crystal	space group	case	functional	remark	result	lab value
amorphous In-Ga-Zn oxide (In:Ga:Zn = 3:1:2)	-	In atom (bonded to 5 O at 2.05 to 2.34 Å), defect-free, quenched sample 5	DFT (r2SCAN)	such values missed their lab check, which had only other elements; a learned potential made the glass	quadrupole coupling C_Q of ¹¹⁵In -139 MHz; field-gradient asymmetry η 0.77	-
gaseous GeCl3(OH)	-	name: trichloro(hydroxy)germane	PBE0-D3(BJ)//ωB97X-D3(BJ)	not checked against measurements	vertical ionization energy 11.49 eV; adiabatic ionization energy 11.03 eV; vertical electron affinity 0.35 eV; adiabatic electron affinity 1.72 eV; anion vertical detachment energy 3.48 eV	-
L12 Al3Sc	Pm-3m	-	RPBE//rev-vdW-DF2	-	formation energy -0.44 eV per atom	formation enthalpy -174 kJ/mol (L12 ordered cubic, 300 K)
SiO2 with an amorphous structure	-	one Xe atom, lowest-energy site in one cell, centered 3.23 Å from the nearest atom of the pristine glass, shortest contact Xe–O 3.31 Å	PBE0-D3(BJ) on r2SCAN+rVV10 geometries	not checked against measurements; a learned potential made the glass	solution energy (from the free gas, negative if bound) -0.32 eV	-